{"formula": "Sc3InGa2N6", "sg": "C2", "xc": "PET-OMAD-S (machine-learned potential)", "mean atomic volume [Å3/atom]": 10.9}
{"formula": "scandium orthoaluminate", "sg": "No. 140", "xc": "LDA", "mean atomic volume [Å3/atom]": 9.0, "experiment": "ScAlO3 (Pnma): volume = 9.30 Å³/atom (283 K, diffraction)"}
{"formula": "ordered Sc0.25Ga0.25Al0.5N", "sg": "No. 8", "case": "-4.5% axial strain in the [010] direction", "xc": "r²SCAN", "mean atomic volume [Å3/atom]": 11.4}
{"formula": "Zn2Hg2SeSTe2", "sg": "Pmm2", "xc": "PBEsol", "mean atomic volume [Å3/atom]": 27.3}
{"formula": "6H-SiC", "sg": "P63mc", "case": "+1% biaxial strain in the (10-10) plane", "xc": "PBE", "mean atomic volume [Å3/atom]": 10.7, "experiment": "unstrained SiC (6-layer polytype, P63mc): volume = 10.36 Å³/atom (diffraction)"}
{"formula": "wurtzite gallium(III) antimonide", "sg": "No. 186", "xc": "PBEsol", "mean atomic volume [Å3/atom]": 28.5}
{"formula": "NaGa4", "sg": "I4/mmm", "xc": "PET-OMAD-S (machine-learned potential)", "mean atomic volume [Å3/atom]": 19.6, "experiment": "volume = 19.96 Å³/atom (diffraction)"}
{"formula": "Al2PSb", "sg": "P3m1", "xc": "RPBE", "mean atomic volume [Å3/atom]": 25.9}
{"formula": "LiAlPtSn", "sg": "No. 216", "xc": "WC", "mean atomic volume [Å3/atom]": 16.2}
{"formula": "ZnIn2SnO6", "sg": "No. 187", "xc": "PBEsol+D3(BJ)", "mean atomic volume [Å3/atom]": 12.5}
{"formula": "boron nitride", "sg": "No. 42", "xc": "LDA", "mean atomic volume [Å3/atom]": 8.8, "experiment": "BN (F-43m): volume = 5.91 Å³/atom (diffraction)"}
{"formula": "NbMoTiVSi4", "sg": "No. 25", "case": "(010) biaxial strain, ε = +1.2%", "xc": "LDA", "mean atomic volume [Å3/atom]": 14.3}